Relaxed structures from a DFT study of Rh on Hf's site in HfO2 (Pca21)

They can include metastable forms and reference structures, such as a clean host or a free molecule. Learned potentials proposed many of the starting structures, and made any amorphous part.

A periodic cell (Hf31O64Rh, charge +5), relaxed in HSE06 with forces of up to 0.31 eV/Å left:
96
Lattice="10.4923 0 0 5.2462 -10.0601 0 5.2462 0 -10.1175" pbc="T T T"
Hf 15.954 -8.874 -10.057
Hf 13.371 -6.145 -10.088
Hf 18.444 -6.159 -10.033
Hf 8.203 -1.333 -9.969
Hf 13.19 -1.303 -10.026
Rh 10.834 -8.735 -9.774
O 6.728 -0.083 -9.005
O 19.938 -9.76 -8.931
O 9.253 -4.794 -8.854
O 14.517 -4.832 -8.875
O 14.663 -9.925 -8.814
O 11.89 -5.259 -8.839
O 17.108 -5.157 -8.838
O 12.021 -0.134 -8.778
O 16.503 -7.817 -8.359
O 13.849 -7.227 -8.356
O 6.043 -2.769 -8.398
O 11.279 -2.825 -8.399
O 13.883 -2.168 -8.336
O 11.268 -7.874 -8.206
O 8.582 -7.136 -8.242
O 8.658 -2.166 -8.184
Hf 15.58 -6.181 -7.559
Hf 12.956 -3.868 -7.574
Hf 5.11 -1.174 -7.591
Hf 13.106 -8.914 -7.533
Hf 18.205 -8.799 -7.496
Hf 10.284 -6.104 -7.544
Hf 7.684 -3.849 -7.542
Hf 10.447 -1.203 -7.48
O 9.117 -9.87 -6.374
O 6.522 -0.193 -6.416
O 14.392 -9.888 -6.289
O 6.478 -5.212 -6.32
O 11.742 -5.22 -6.32
O 9.118 -4.809 -6.324
O 14.346 -4.847 -6.331
O 11.736 -0.151 -6.211
O 12.389 -2.822 -5.853
O 12.446 -7.929 -5.77
O 9.782 -7.194 -5.804
O 15.041 -7.231 -5.799
O 7.14 -2.862 -5.781
O 4.542 -2.155 -5.822
O 7.155 -7.891 -5.701
O 9.822 -2.16 -5.699
Hf 10.665 -8.898 -5.136
Hf 8.05 -6.184 -5.069
Hf 13.296 -6.218 -5.067
Hf 10.688 -3.886 -5.066
Hf 5.399 -3.835 -5.054
Hf 8.027 -1.181 -5.086
Hf 13.296 -1.185 -5.05
Hf 15.883 -8.881 -4.972
O 14.475 -9.909 -3.765
O 9.269 -9.847 -3.82
O 6.621 -5.256 -3.8
O 11.921 -5.261 -3.781
O 14.519 -4.856 -3.808
O 9.275 -4.848 -3.804
O 6.591 -0.228 -3.845
O 11.907 -0.254 -3.6
O 11.172 -7.879 -3.31
O 8.592 -7.163 -3.263
O 13.882 -7.244 -3.26
O 11.244 -2.945 -3.289
O 3.369 -2.223 -3.314
O 8.551 -2.24 -3.3
O 5.99 -7.917 -3.16
O 5.951 -2.898 -3.221
Hf 12.813 -8.845 -2.654
Hf 10.252 -1.376 -2.682
Hf 7.815 -8.848 -2.63
Hf 5.09 -6.186 -2.604
Hf 7.689 -3.918 -2.559
Hf 10.344 -6.165 -2.538
Hf 12.99 -3.892 -2.534
Hf 5.051 -1.21 -2.539
O 8.861 -9.988 -1.255
O 15.52 -9.71 -1.27
O 3.861 -4.971 -1.255
O 9.123 -4.826 -1.269
O 6.434 -0.175 -1.251
O 14.201 -9.849 -1.247
O 6.492 -5.382 -1.241
O 11.71 -5.176 -1.233
O 12.477 -7.85 -0.792
O 9.718 -7.29 -0.785
O 1.874 -2.731 -0.822
O 9.779 -2.07 -0.781
O 7.195 -2.951 -0.734
O 4.574 -2.253 -0.733
O 7.038 -8.057 -0.637
O 4.546 -7.304 -0.499
Hf 5.451 -3.938 -0.001
Hf 10.673 -3.797 -0.017

A periodic cell (Hf31O64Rh, charge +4, net moment 1 μB), relaxed in HSE06 with forces of up to 0.42 eV/Å left:
96
Lattice="10.4923 0 0 5.2462 -10.0601 0 5.2462 0 -10.1175" pbc="T T T"
Hf 15.952 -8.874 -10.073
Hf 13.335 -6.187 -10.106
Hf 13.225 -1.282 -10.067
Hf 18.435 -6.18 -10.04
Hf 8.19 -1.328 -9.975
Rh 10.809 -8.706 -9.829
O 6.709 -0.07 -9.038
O 19.896 -9.748 -8.91
O 14.507 -4.851 -8.866
O 14.649 -9.923 -8.816
O 11.876 -5.272 -8.836
O 17.113 -5.176 -8.834
O 9.238 -4.784 -8.848
O 12.005 -0.155 -8.791
O 16.492 -7.828 -8.354
O 11.256 -2.857 -8.365
O 6.031 -2.776 -8.387
O 13.825 -7.234 -8.345
O 8.589 -7.141 -8.25
O 13.872 -2.159 -8.33
O 11.263 -7.852 -8.242
O 8.647 -2.157 -8.187
Hf 15.578 -6.183 -7.554
Hf 12.956 -3.864 -7.574
Hf 5.091 -1.162 -7.606
Hf 13.105 -8.934 -7.542
Hf 18.218 -8.824 -7.525
Hf 10.269 -6.075 -7.534
Hf 7.676 -3.842 -7.545
Hf 10.447 -1.201 -7.495
O 9.118 -9.866 -6.355
O 6.516 -0.184 -6.43
O 14.396 -9.887 -6.3
O 6.464 -5.201 -6.317
O 11.734 -5.208 -6.311
O 14.336 -4.851 -6.323
O 9.103 -4.808 -6.316
O 11.746 -0.161 -6.218
O 12.449 -7.92 -5.784
O 9.793 -7.193 -5.806
O 15.039 -7.226 -5.794
O 7.146 -2.857 -5.777
O 12.405 -2.824 -5.833
O 4.545 -2.148 -5.824
O 7.167 -7.88 -5.741
O 9.824 -2.161 -5.715
Hf 10.677 -8.892 -5.111
Hf 8.048 -6.189 -5.063
Hf 13.293 -6.218 -5.055
Hf 8.039 -1.178 -5.081
Hf 15.908 -8.876 -4.984
Hf 10.69 -3.867 -5.048
Hf 5.4 -3.821 -5.047
Hf 13.301 -1.175 -5.036
O 14.498 -9.899 -3.783
O 9.281 -9.846 -3.803
O 6.642 -5.231 -3.797
O 11.931 -5.245 -3.773
O 14.533 -4.853 -3.799
O 9.29 -4.849 -3.796
O 6.619 -0.214 -3.842
O 11.92 -0.234 -3.594
O 11.196 -7.872 -3.31
O 8.604 -7.171 -3.274
O 11.246 -2.923 -3.276
O 3.375 -2.226 -3.311
O 8.564 -2.226 -3.303
O 6.014 -7.87 -3.231
O 13.887 -7.232 -3.243
O 5.96 -2.884 -3.226
Hf 12.86 -8.851 -2.62
Hf 7.793 -8.827 -2.587
Hf 5.112 -6.18 -2.603
Hf 10.252 -1.341 -2.63
Hf 10.349 -6.179 -2.534
Hf 7.703 -3.899 -2.543
Hf 12.987 -3.884 -2.522
Hf 5.054 -1.2 -2.536
O 8.88 -10.011 -1.261
O 14.181 -9.936 -1.28
O 15.589 -9.763 -1.264
O 9.101 -4.861 -1.264
O 6.429 -0.176 -1.258
O 6.484 -5.343 -1.248
O 11.701 -5.177 -1.233
O 3.851 -4.99 -1.247
O 12.43 -7.848 -0.775
O 9.711 -7.3 -0.79
O 1.87 -2.739 -0.811
O 9.745 -2.171 -0.776
O 7.084 -8.036 -0.667
O 7.167 -2.934 -0.732
O 4.561 -2.26 -0.734
O 4.586 -7.343 -0.483
Hf 5.443 -3.932 0.001
Hf 10.651 -3.82 -0.009

A periodic cell (Hf31O64Rh, charge +3, net moment 2 μB), relaxed in HSE06 with forces of up to 0.25 eV/Å left:
96
Lattice="10.4923 0 0 5.2462 -10.0601 0 5.2462 0 -10.1175" pbc="T T T"
Hf 15.946 -8.867 -10.071
Hf 13.32 -6.208 -10.099
Hf 10.692 -3.929 -10.105
Hf 13.226 -1.274 -10.061
Hf 18.464 -6.191 -10.04
Hf 8.176 -1.323 -9.979
Rh 10.763 -8.704 -9.849
O 6.682 -0.09 -9.061
O 19.857 -9.753 -8.899
O 14.526 -4.839 -8.86
O 14.624 -9.916 -8.831
O 11.904 -5.25 -8.838
O 17.13 -5.179 -8.839
O 9.264 -4.807 -8.84
O 11.984 -0.162 -8.792
O 6.036 -2.778 -8.383
O 11.26 -2.846 -8.354
O 16.5 -7.841 -8.349
O 13.875 -7.216 -8.33
O 13.873 -2.157 -8.327
O 11.246 -7.886 -8.184
O 8.57 -7.137 -8.244
O 8.65 -2.167 -8.198
Hf 13.055 -8.899 -7.585
Hf 15.585 -6.186 -7.561
Hf 12.964 -3.866 -7.574
Hf 5.094 -1.149 -7.617
Hf 18.228 -8.834 -7.534
Hf 10.309 -6.147 -7.549
Hf 7.697 -3.858 -7.544
Hf 10.43 -1.184 -7.505
O 6.517 -0.196 -6.428
O 9.116 -9.873 -6.343
O 14.381 -9.871 -6.321
O 6.476 -5.201 -6.316
O 11.743 -5.218 -6.318
O 9.114 -4.822 -6.317
O 14.347 -4.847 -6.319
O 11.742 -0.167 -6.219
O 12.452 -7.922 -5.778
O 9.795 -7.188 -5.777
O 15.052 -7.213 -5.781
O 7.158 -2.861 -5.777
O 12.412 -2.835 -5.82
O 4.549 -2.148 -5.821
O 7.172 -7.884 -5.746
O 9.824 -2.157 -5.723
Hf 10.674 -8.897 -5.116
Hf 8.05 -6.19 -5.064
Hf 13.301 -6.218 -5.059
Hf 10.688 -3.876 -5.066
Hf 8.04 -1.164 -5.097
Hf 15.907 -8.874 -4.991
Hf 5.408 -3.821 -5.047
Hf 13.301 -1.173 -5.031
O 14.498 -9.898 -3.794
O 9.28 -9.843 -3.798
O 6.646 -5.23 -3.794
O 11.929 -5.247 -3.782
O 14.537 -4.858 -3.795
O 9.29 -4.845 -3.795
O 6.619 -0.213 -3.842
O 11.919 -0.232 -3.584
O 11.191 -7.875 -3.306
O 8.594 -7.167 -3.261
O 11.238 -2.925 -3.284
O 3.373 -2.229 -3.309
O 8.56 -2.224 -3.308
O 6.005 -7.868 -3.238
O 13.878 -7.225 -3.237
O 5.958 -2.879 -3.228
Hf 7.775 -8.81 -2.555
Hf 12.856 -8.847 -2.618
Hf 5.113 -6.188 -2.583
Hf 10.246 -1.343 -2.636
Hf 10.346 -6.179 -2.535
Hf 7.699 -3.899 -2.538
Hf 12.981 -3.889 -2.528
Hf 5.047 -1.196 -2.531
O 8.877 -10.026 -1.271
O 14.165 -9.954 -1.295
O 15.566 -9.749 -1.281
O 6.48 -5.315 -1.252
O 9.097 -4.869 -1.261
O 6.419 -0.171 -1.258
O 11.701 -5.18 -1.238
O 3.844 -4.973 -1.247
O 12.426 -7.852 -0.77
O 9.722 -7.297 -0.795
O 1.871 -2.741 -0.82
O 9.751 -2.172 -0.775
O 7.17 -2.92 -0.732
O 4.562 -2.259 -0.726
O 7.12 -8.009 -0.638
O 4.615 -7.312 -0.49
Hf 10.655 -3.825 -0.006

A periodic cell (Hf31O64Rh, charge +2, net moment 3 μB), relaxed in HSE06 with forces of up to 0.14 eV/Å left:
96
Lattice="10.4923 0 0 5.2462 -10.0601 0 5.2462 0 -10.1175" pbc="T T T"
Hf 15.908 -8.875 -10.1
Hf 13.32 -6.15 -10.084
Hf 8.086 -1.231 -10.085
Hf 18.438 -6.199 -10.044
Rh 10.931 -8.837 -9.91
O 19.959 -9.843 -9.025
O 6.742 -0.088 -8.86
O 14.599 -9.887 -8.841
O 11.885 -5.229 -8.819
O 17.134 -5.196 -8.83
O 9.254 -4.806 -8.841
O 14.515 -4.824 -8.842
O 11.983 -0.134 -8.837
O 11.223 -2.845 -8.359
O 11.182 -7.874 -8.318
O 16.464 -7.834 -8.324
O 8.607 -7.173 -8.292
O 13.814 -7.189 -8.295
O 5.985 -2.814 -8.344
O 8.592 -2.139 -8.288
O 13.838 -2.12 -8.296
Hf 18.192 -8.829 -7.563
Hf 7.69 -3.823 -7.565
Hf 12.947 -3.818 -7.563
Hf 5.089 -1.167 -7.602
Hf 10.384 -1.179 -7.568
Hf 13.065 -8.882 -7.509
Hf 15.564 -6.179 -7.547
Hf 10.286 -6.089 -7.527
O 9.104 -9.851 -6.393
O 6.49 -0.17 -6.356
O 14.375 -9.873 -6.32
O 6.452 -5.197 -6.312
O 11.698 -5.177 -6.29
O 9.073 -4.828 -6.313
O 14.316 -4.832 -6.308
O 11.724 -0.167 -6.298
O 7.154 -7.876 -5.778
O 12.402 -7.871 -5.794
O 9.778 -7.194 -5.791
O 15.02 -7.206 -5.772
O 7.145 -2.849 -5.785
O 12.394 -2.825 -5.793
O 9.788 -2.171 -5.801
O 4.538 -2.141 -5.799
Hf 10.659 -8.887 -5.069
Hf 5.398 -3.822 -5.055
Hf 8.043 -1.176 -5.064
Hf 13.284 -1.155 -5.063
Hf 15.911 -8.887 -5.029
Hf 8.037 -6.204 -5.039
Hf 13.272 -6.191 -5.033
Hf 10.662 -3.818 -5
O 9.252 -9.857 -3.815
O 14.507 -9.872 -3.833
O 6.633 -5.223 -3.791
O 11.91 -5.217 -3.765
O 9.274 -4.869 -3.792
O 14.523 -4.834 -3.789
O 6.627 -0.214 -3.811
O 11.893 -0.209 -3.74
O 11.178 -7.885 -3.28
O 3.326 -2.193 -3.287
O 8.591 -2.225 -3.319
O 5.966 -7.886 -3.238
O 8.548 -7.203 -3.225
O 13.85 -7.211 -3.227
O 5.95 -2.875 -3.242
O 11.201 -2.873 -3.213
Hf 12.916 -8.907 -2.55
Hf 5.1 -6.182 -2.608
Hf 7.688 -8.899 -2.525
Hf 10.32 -6.212 -2.526
Hf 7.705 -3.86 -2.541
Hf 12.944 -3.861 -2.509
Hf 5.047 -1.183 -2.545
Hf 10.25 -1.159 -2.505
O 8.847 -0.022 -1.422
O 8.995 -9.937 -1.266
O 9.081 -4.839 -1.261
O 6.336 -0.176 -1.25
O 6.454 -5.324 -1.237
O 11.688 -5.217 -1.238
O 3.846 -5.035 -1.239
O 1.029 -0.042 -1.197
O 4.507 -2.252 -0.756
O 12.447 -7.882 -0.728
O 9.76 -7.216 -0.729
O 7.147 -2.9 -0.748
O 1.91 -2.846 -0.734
O 9.765 -2.2 -0.73
O 7.218 -7.958 -0.587
O 4.65 -7.565 -0.601
Hf 5.425 -3.895 -0.004
Hf 10.647 -3.841 -0.008
Hf 8.005 -1.196 -0.027

A periodic cell (Hf31O64Rh, charge +1, net moment 2 μB), relaxed in HSE06 with forces of up to 0.15 eV/Å left:
96
Lattice="10.4923 0 0 5.2462 -10.0601 0 5.2462 0 -10.1175" pbc="T T T"
Hf 15.903 -8.879 -10.106
Hf 13.315 -6.159 -10.077
Hf 10.671 -3.88 -10.115
Hf 8.055 -1.203 -10.106
Hf 18.456 -6.207 -10.045
Rh 10.911 -8.812 -9.929
O 19.878 -9.827 -8.98
O 14.562 -9.874 -8.857
O 6.7 -0.101 -8.874
O 11.9 -5.215 -8.825
O 17.143 -5.196 -8.835
O 9.271 -4.818 -8.844
O 14.525 -4.823 -8.838
O 11.946 -0.153 -8.848
O 16.466 -7.852 -8.322
O 8.578 -7.156 -8.278
O 13.836 -7.178 -8.28
O 5.977 -2.814 -8.335
O 11.213 -2.844 -8.344
O 8.578 -2.139 -8.303
O 13.831 -2.127 -8.293
O 11.182 -7.888 -8.222
Hf 18.215 -8.856 -7.593
Hf 15.575 -6.19 -7.553
Hf 7.699 -3.827 -7.568
Hf 12.947 -3.824 -7.564
Hf 10.358 -1.166 -7.585
Hf 5.076 -1.139 -7.62
Hf 13.011 -8.865 -7.542
Hf 10.306 -6.142 -7.539
O 9.1 -9.855 -6.367
O 6.488 -0.185 -6.352
O 14.365 -9.861 -6.335
O 6.458 -5.198 -6.312
O 11.703 -5.191 -6.294
O 9.077 -4.832 -6.313
O 14.322 -4.831 -6.309
O 11.726 -0.179 -6.316
O 7.169 -7.885 -5.786
O 12.417 -7.883 -5.769
O 9.786 -7.188 -5.757
O 15.036 -7.193 -5.759
O 7.156 -2.853 -5.782
O 12.399 -2.84 -5.782
O 9.79 -2.17 -5.81
O 4.54 -2.145 -5.799
Hf 10.663 -8.892 -5.068
Hf 15.919 -8.889 -5.051
Hf 5.406 -3.822 -5.061
Hf 8.048 -1.168 -5.073
Hf 13.287 -1.161 -5.066
Hf 8.038 -6.209 -5.044
Hf 13.282 -6.193 -5.035
Hf 10.658 -3.828 -5.015
O 9.258 -9.864 -3.811
O 14.516 -9.869 -3.839
O 6.637 -5.223 -3.788
O 11.909 -5.221 -3.77
O 9.275 -4.865 -3.79
O 14.527 -4.833 -3.789
O 6.635 -0.213 -3.811
O 11.895 -0.205 -3.764
O 11.174 -7.89 -3.267
O 3.324 -2.191 -3.278
O 8.589 -2.221 -3.32
O 5.961 -7.887 -3.244
O 8.543 -7.2 -3.215
O 13.845 -7.205 -3.216
O 5.947 -2.873 -3.244
O 11.2 -2.874 -3.22
Hf 5.103 -6.184 -2.598
Hf 7.679 -8.903 -2.523
Hf 12.92 -8.907 -2.548
Hf 10.314 -6.214 -2.524
Hf 7.705 -3.854 -2.538
Hf 12.941 -3.865 -2.509
Hf 5.053 -1.182 -2.541
Hf 10.264 -1.155 -2.505
O 8.865 -0.016 -1.421
O 9.016 -9.923 -1.273
O 9.076 -4.84 -1.259
O 6.35 -0.174 -1.256
O 6.451 -5.306 -1.238
O 11.688 -5.221 -1.242
O 3.843 -5.019 -1.242
O 1.082 -0.082 -1.224
O 4.504 -2.238 -0.752
O 12.443 -7.887 -0.722
O 9.768 -7.21 -0.722
O 1.915 -2.856 -0.732
O 7.148 -2.887 -0.746
O 9.768 -2.203 -0.728
O 7.224 -7.952 -0.585
O 4.651 -7.529 -0.591
Hf 10.65 -3.843 -0.003
Hf 8.017 -1.179 -0.02

A periodic cell (Hf31O64Rh, net moment 1 μB), relaxed in HSE06 with forces of up to 0.17 eV/Å left:
96
Lattice="10.4923 0 0 5.2462 -10.0601 0 5.2462 0 -10.1175" pbc="T T T"
Hf 15.896 -8.881 -10.114
Hf 18.547 -6.255 -10.085
Hf 13.294 -6.174 -10.097
Hf 8.031 -1.183 -10.114
Rh 10.859 -8.812 -9.939
O 14.535 -9.872 -8.858
O 19.838 -9.823 -8.94
O 11.922 -0.171 -8.852
O 6.658 -0.126 -8.862
O 11.903 -5.211 -8.834
O 17.162 -5.222 -8.849
O 9.283 -4.818 -8.836
O 14.529 -4.828 -8.84
O 11.199 -7.884 -8.27
O 16.455 -7.877 -8.314
O 8.579 -7.172 -8.272
O 13.829 -7.193 -8.303
O 5.966 -2.836 -8.325
O 11.21 -2.848 -8.325
O 8.565 -2.145 -8.307
O 13.825 -2.136 -8.289
Hf 12.992 -8.875 -7.555
Hf 18.212 -8.874 -7.601
Hf 10.307 -6.153 -7.555
Hf 15.579 -6.196 -7.575
Hf 7.695 -3.846 -7.58
Hf 12.952 -3.836 -7.566
Hf 10.34 -1.171 -7.59
Hf 5.074 -1.15 -7.615
O 9.095 -9.866 -6.353
O 14.348 -9.872 -6.335
O 6.455 -5.212 -6.313
O 11.703 -5.199 -6.306
O 9.075 -4.84 -6.313
O 14.324 -4.841 -6.307
O 6.477 -0.186 -6.341
O 11.721 -0.19 -6.322
O 7.175 -7.893 -5.789
O 12.415 -7.884 -5.782
O 9.793 -7.194 -5.767
O 15.034 -7.209 -5.783
O 7.159 -2.863 -5.78
O 12.408 -2.85 -5.773
O 4.544 -2.16 -5.786
O 9.791 -2.174 -5.804
Hf 10.664 -8.889 -5.062
Hf 15.921 -8.893 -5.06
Hf 8.045 -1.18 -5.064
Hf 13.292 -1.168 -5.056
Hf 8.038 -6.212 -5.041
Hf 13.297 -6.204 -5.031
Hf 5.41 -3.847 -5.042
Hf 10.662 -3.837 -5.022
O 9.27 -9.869 -3.804
O 14.528 -9.874 -3.831
O 6.656 -5.226 -3.779
O 11.915 -5.22 -3.782
O 9.285 -4.861 -3.787
O 14.542 -4.861 -3.77
O 6.65 -0.203 -3.803
O 11.901 -0.204 -3.767
O 5.959 -7.888 -3.276
O 11.182 -7.891 -3.265
O 3.327 -2.188 -3.263
O 8.592 -2.208 -3.302
O 8.556 -7.206 -3.226
O 13.83 -7.214 -3.229
O 5.951 -2.862 -3.245
O 11.199 -2.87 -3.226
Hf 7.665 -8.889 -2.509
Hf 12.933 -8.906 -2.53
Hf 5.093 -6.242 -2.496
Hf 10.322 -6.213 -2.523
Hf 7.701 -3.856 -2.528
Hf 12.95 -3.872 -2.511
Hf 5.06 -1.177 -2.534
Hf 10.286 -1.156 -2.495
O 14.165 -10.037 -1.386
O 9.028 -9.898 -1.268
O 11.705 -5.229 -1.256
O 9.081 -4.843 -1.258
O 6.372 -0.176 -1.258
O 6.464 -5.228 -1.249
O 3.84 -4.925 -1.238
O 1.125 -0.104 -1.212
O 7.165 -7.882 -0.676
O 12.406 -7.897 -0.722
O 4.605 -7.334 -0.655
O 9.767 -7.207 -0.724
O 1.915 -2.852 -0.731
O 7.153 -2.857 -0.735
O 4.512 -2.198 -0.733
O 9.781 -2.204 -0.716
Hf 5.418 -3.858 0.001
Hf 10.668 -3.864 0
Hf 8.033 -1.167 -0.011

A periodic cell (Hf31O64Rh, charge -1), relaxed in HSE06 with forces of up to 0.18 eV/Å left:
96
Lattice="10.4923 0 0 5.2462 -10.0601 0 5.2462 0 -10.1175" pbc="T T T"
Hf 18.582 -6.26 -10.1
Hf 13.286 -6.181 -10.108
Rh 10.899 -8.811 -9.876
O 14.526 -9.867 -8.869
O 19.825 -9.838 -8.921
O 17.155 -5.226 -8.851
O 11.913 -0.179 -8.865
O 11.897 -5.217 -8.838
O 9.279 -4.812 -8.84
O 14.524 -4.828 -8.843
O 6.67 -0.155 -8.844
O 16.446 -7.89 -8.303
O 8.565 -7.162 -8.262
O 13.82 -7.187 -8.301
O 11.207 -2.851 -8.323
O 5.956 -2.845 -8.321
O 8.561 -2.151 -8.313
O 13.823 -2.145 -8.281
O 11.166 -7.883 -8.134
Hf 12.965 -8.867 -7.562
Hf 18.219 -8.883 -7.618
Hf 10.302 -6.154 -7.55
Hf 15.581 -6.197 -7.584
Hf 7.69 -3.849 -7.59
Hf 12.948 -3.844 -7.572
Hf 10.323 -1.167 -7.608
Hf 5.076 -1.144 -7.619
O 9.096 -9.861 -6.349
O 14.348 -9.87 -6.346
O 6.451 -5.216 -6.316
O 11.704 -5.2 -6.306
O 9.065 -4.833 -6.306
O 14.328 -4.837 -6.312
O 6.474 -0.193 -6.33
O 11.724 -0.195 -6.347
O 7.182 -7.898 -5.791
O 15.039 -7.203 -5.787
O 7.158 -2.862 -5.782
O 12.41 -2.855 -5.771
O 4.546 -2.162 -5.78
O 9.794 -2.172 -5.812
O 12.437 -7.901 -5.735
O 9.797 -7.175 -5.728
Hf 10.667 -8.885 -5.064
Hf 15.923 -8.898 -5.079
Hf 8.047 -1.176 -5.07
Hf 13.294 -1.166 -5.066
Hf 8.031 -6.215 -5.033
Hf 13.304 -6.201 -5.03
Hf 5.413 -3.854 -5.04
Hf 10.658 -3.837 -5.025
O 9.268 -9.868 -3.809
O 14.529 -9.869 -3.841
O 6.665 -5.21 -3.785
O 11.91 -5.221 -3.789
O 9.289 -4.862 -3.787
O 14.538 -4.861 -3.771
O 6.65 -0.207 -3.8
O 11.895 -0.195 -3.812
O 5.953 -7.888 -3.284
O 3.319 -2.179 -3.261
O 8.589 -2.215 -3.319
O 11.172 -7.902 -3.248
O 8.547 -7.202 -3.208
O 13.818 -7.206 -3.228
O 5.946 -2.859 -3.243
O 11.195 -2.867 -3.232
Hf 7.644 -8.902 -2.501
Hf 12.935 -8.909 -2.529
Hf 5.081 -6.265 -2.463
Hf 10.321 -6.215 -2.524
Hf 7.703 -3.855 -2.531
Hf 12.947 -3.87 -2.518
Hf 5.06 -1.169 -2.536
Hf 10.298 -1.144 -2.494
O 8.898 -0.005 -1.41
O 9.049 -9.879 -1.276
O 6.471 -5.216 -1.254
O 11.714 -5.235 -1.268
O 9.085 -4.841 -1.263
O 1.182 -0.186 -1.275
O 6.37 -0.174 -1.263
O 3.843 -4.873 -1.247
O 7.195 -7.891 -0.667
O 12.413 -7.908 -0.712
O 4.59 -7.249 -0.669
O 9.79 -7.187 -0.708
O 1.925 -2.871 -0.721
O 7.153 -2.853 -0.736
O 4.517 -2.181 -0.73
O 9.785 -2.213 -0.715
Hf 10.648 -8.88 0
Hf 5.415 -3.854 -0.005
Hf 10.677 -3.873 -0.004
Hf 2.767 -1.161 -0.021
Hf 8.045 -1.166 -0.01

A periodic cell (Hf31O64Rh, charge -2, net moment 1 μB), relaxed in HSE06:
96
Lattice="10.4923 0 0 5.2462 -10.0601 0 5.2462 0 -10.1175" pbc="T T T"
Hf 18.563 -6.231 -10.107
Hf 15.92 -3.872 -10.112
Rh 10.8 -8.707 -9.872
O 14.512 -9.873 -8.882
O 19.733 -9.819 -8.903
O 9.256 -4.802 -8.85
O 6.639 -0.16 -8.87
O 11.878 -0.197 -8.884
O 11.877 -5.246 -8.835
O 17.129 -5.23 -8.841
O 14.507 -4.832 -8.844
O 16.432 -7.899 -8.299
O 13.798 -7.2 -8.307
O 11.199 -2.869 -8.313
O 5.942 -2.849 -8.303
O 8.559 -2.152 -8.289
O 13.82 -2.151 -8.295
O 8.553 -7.147 -8.248
O 11.175 -7.914 -7.784
Hf 5.076 -1.109 -7.652
Hf 12.939 -8.89 -7.566
Hf 18.207 -8.891 -7.637
Hf 15.565 -6.199 -7.589
Hf 12.947 -3.853 -7.582
Hf 7.684 -3.848 -7.592
Hf 10.316 -1.17 -7.619
Hf 10.294 -6.172 -7.522
O 14.363 -9.876 -6.355
O 9.111 -9.845 -6.354
O 11.736 -0.195 -6.378
O 6.446 -5.216 -6.316
O 11.718 -5.211 -6.293
O 9.069 -4.827 -6.304
O 14.329 -4.833 -6.317
O 6.494 -0.233 -6.326
O 7.191 -7.895 -5.791
O 15.054 -7.187 -5.785
O 7.177 -2.878 -5.763
O 12.419 -2.857 -5.775
O 4.556 -2.156 -5.796
O 9.81 -2.168 -5.798
O 12.522 -7.966 -5.601
O 9.804 -7.129 -5.642
Hf 10.694 -8.866 -5.092
Hf 15.93 -8.9 -5.098
Hf 8.057 -1.176 -5.07
Hf 13.311 -1.16 -5.084
Hf 8.026 -6.212 -5.021
Hf 13.312 -6.202 -5.018
Hf 5.415 -3.844 -5.048
Hf 10.668 -3.842 -5.024
O 11.893 -0.174 -3.874
O 9.281 -9.866 -3.825
O 14.534 -9.861 -3.847
O 6.668 -5.201 -3.777
O 11.915 -5.219 -3.778
O 14.546 -4.857 -3.778
O 9.289 -4.844 -3.779
O 6.654 -0.208 -3.803
O 5.948 -7.891 -3.292
O 3.329 -2.175 -3.272
O 8.593 -2.204 -3.303
O 11.166 -7.914 -3.218
O 8.545 -7.191 -3.197
O 13.819 -7.186 -3.201
O 5.949 -2.851 -3.244
O 11.2 -2.866 -3.228
Hf 7.65 -8.921 -2.515
Hf 12.947 -8.906 -2.541
Hf 5.084 -6.257 -2.466
Hf 10.313 -6.22 -2.524
Hf 12.949 -3.854 -2.507
Hf 7.706 -3.845 -2.525
Hf 5.073 -1.151 -2.548
Hf 10.327 -1.135 -2.499
O 14.202 -10.031 -1.406
O 1.389 -0.393 -1.403
O 9.119 -9.833 -1.281
O 6.464 -5.2 -1.252
O 11.709 -5.243 -1.264
O 3.845 -4.838 -1.26
O 9.076 -4.843 -1.259
O 6.419 -0.185 -1.276
O 7.169 -7.876 -0.749
O 12.421 -7.915 -0.701
O 4.543 -7.168 -0.677
O 9.796 -7.173 -0.69
O 1.953 -2.929 -0.664
O 7.158 -2.852 -0.723
O 4.529 -2.166 -0.735
O 9.802 -2.199 -0.713
Hf 10.654 -8.888 -0.018
Hf 8.018 -6.212 -0.004
Hf 5.404 -3.853 -0.003
Hf 2.772 -1.146 -0.037
Hf 8.052 -1.148 -0.022
